Experimentally, MoB2 (P6/mmm) has a volume of 8.27 Å³/atom (diffraction). PET-OMAD-S (machine-learned potential) gives MoB2 in P63/mmc a volume of 9.3 Å³ per atom.
PET-MAD-S 1.6 (machine-learned potential) predicts that MoCu5 in No. 167 (+1.5% biaxial strain in the (0001) plane) has a volume of 12.6 Å³ per atom.
PBEsol predicts that cassiterite (tin(IV) oxide) (+1.6% uniaxial strain along [001], other dimensions held) has a nearest-neighbor distance averaged over all atoms of 2.067 angstrom, a minimum first-shell coordination distance d_min of O of 2.067 angstrom and a longest O bond length in the first coordination shell of 2.084 angstrom.
revPBE predicts that Al2PAs in Pm has a directional harmonic mean hole mass ⟨1/m_h*⟩⁻¹ of 0.302 mₑ.